Experiment gives EuMnO3 (Pnma) a volume of 11.67 Å³/atom (diffraction). We ran PBE+U on orthorhombic europium manganite and found that its cell volume per atom is 12 Å3/atom. Measurements on Fe2As (P4/nmm) find a bulk modulus of 168.6 GPa (high-pressure synchrotron X-ray diffraction). When Fe2As in P4/nmm is calculated with r2SCAN, the bulk modulus B0 is 107 GPa. In the lab, Mo5Si3 (I4/mcm) shows a = 9.62, c = 4.9 Å (pure, not carbon-stabilised). When tetragonal pentamolybdenum trisilicide is calculated with vdW-DF3-opt2, the a is 9.653 Å and the lattice parameter c is 4.896 Å. As measured, FeS2 (Pa-3) has a shear modulus of 125.7 GPa (pyrite, 298 K, Voigt-Reuss-Hill average), a Young's modulus of 286.8 GPa (pyrite, 298 K, average value), a Poisson's ratio of 0.137 (pyrite), a C11 of 360.9 GPa (pyrite, single crystal, approximate, bending and torsion) and a C12 of 31 GPa (pyrite, single crystal, 298 K). We ran optB88-vdW on pyrite FeS2 in Pa-3 and found that its aggregate shear modulus is 132 GPa, its isotropic Young's modulus is 308 GPa, its orientation-averaged Poisson's ratio is 0.164, its elastic modulus C11 is 388 GPa, its elastic modulus C12 is 35.7 GPa and its elastic modulus C13 is 35.7 GPa. When InVO4 (indium vanadate) in No. 63 is calculated with LAK, the formation enthalpy is -2.4 eV/atom. In experiments on AlP (F-43m), the static permittivity is 9.8 (compilation). We ran revPBE+D3 on zinc-blende AlP in F-43m and found that its static dielectric constant ε0 is 10. When beta-cadmium tellurite is calculated with vdW-DF2, the calculated minimum direct energy gap is 2.52 eV. We ran r2SCAN+rVV10 on ZrB12 (zirconium dodecaboride) in No. 225 and found that its crystal cohesive energy is 6.51 eV/atom. Experimentally, H3PO4 (P21/c) has a formation enthalpy of -1.657 eV/atom (single crystal, 298.15 K, relative to white phosphorus). When H3PO4 (phosphoric acid) in No. 14 is calculated with r2SCANh, the formation enthalpy is -1.6 eV/atom. Experimentally, GdFeO3 (Pnma) has a highest zone-centre phonon of 640.5 cm⁻¹ (powder, 80 K, Raman). When gadolinium orthoferrite perovskite is calculated with optB88-vdW (remark: without LO-TO splitting), the highest Γ-point phonon frequency is 551 cm⁻¹. Measurements on CsCu2I3 (Cmcm) find a volume of 34.94 Å³/atom (diffraction). When CsCu2I3 in Cmcm is calculated with r2SCAN+D3, the cell volume per atom is 34 Å3/atom. Experiment gives KF (Fm-3m) a band gap of 11.0 eV. We ran rVV10 on KF (potassium fluoride) in No. 225 and found that its calculated band gap is 5.9 eV. Experimentally, GeS2 (Fdd2) has a volume of 24.82 Å³/atom (diffraction). When orthorhombic germanium(IV) sulfide is calculated with optB88-vdW, the cell volume per atom is 26 Å3/atom. We ran HSE06 on Mg2Pb (magnesium plumbide) in No. 225 and found that its calculated minimum direct energy gap is 0.63 eV. We ran r2SCAN0 on tetragonal sodium tetrahydroborate in No. 137 and found that its calculated band gap is 8.7 eV. Measurements on KV4O10 (Cmcm) find a = 3.678, b = 11.612, c = 18.633 Å (diffraction, on the paper's own axes). We ran PBE+U on KV4O10 in No. 63 and found that its a is 3.662 Å, its b-axis lattice constant is 11.560 Å and its lattice parameter c is 19.906 Å.